DFT results

NaLiMnI<sub>2</sub>Br<sub>2</sub> (No. 5)
functional: vdW-DF-C09
net magnetic moment μ: 0.71 μB/atom

(11-20)-oriented MoZnInF<sub>6</sub> surface (No. 149), 11.0 Å thin film
functional: N12
net magnetic moment μ: 0.33 μB/atom

Mn6GeSn (Pm-3)
functional: r2SCAN+rVV10
net magnetic moment μ: 2.81 μB/atom

K<sub>2</sub>RuOsO<sub>2</sub>Cl<sub>8</sub> (No. 2)
functional: HSE06+D3(BJ)
net magnetic moment μ: 0.14 μB/atom

PuSb (Fm-3m)
functional: HSE06
remark: doubtful: the cells may be in different spin or electronic states, so their differences needn't come from the stated change
net magnetic moment μ: 2.53 μB/atom
experiment: saturation moment per atom 0.34 μB (single crystal, 5 K, SQUID magnetization)

RuCo<sub>4</sub>Ni<sub>2</sub> (No. 107)
functional: PBEsol+SOC
net magnetic moment μ: 0.97 μB/atom

GdCuGe (No. 194)
functional: SOGGA
net magnetic moment μ: 2.35 μB/atom

(001)-oriented Co<sub>2</sub>Ag<sub>2</sub>Cu surface (No. 12), 11.0 Å thin film
functional: HSE12s
net magnetic moment μ: 0.89 μB/atom

Fe4Zn3 (I4/mmm), (101) surface, 8.6 Å film
functional: HSE06
net magnetic moment μ: 1.66 μB/atom

(100)-oriented Co<sub>3</sub>B surface (No. 62), 12.7 Å thin film
functional: r2SCAN+rVV10
net magnetic moment μ: 1.12 μB/atom

NbCo3 (R-3m), (0001) surface, 14.4 Å film
functional: r²SCAN
net magnetic moment μ: 0.53 μB/atom

Co (Fm-3m), (111) surface, 8.0 Å film
functional: MVS
net magnetic moment μ: 1.77 μB/atom

(110)-oriented inverse Heusler Fe<sub>2</sub>CoAl surface, 9.9 Å thin film
functional: r²SCAN
net magnetic moment μ: 1.63 μB/atom

Ba2CuF6 (Cmce)
functional: HSE06
net magnetic moment μ: 0.11 μB/atom

VIn<sub>2</sub>Ga<sub>2</sub> (No. 69)
functional: BEEF-vdW
net magnetic moment μ: 0.15 μB/atom

EuTl<sub>3</sub> (No. 221)
functional: GGA-PBEsol
net magnetic moment μ: 1.76 μB/atom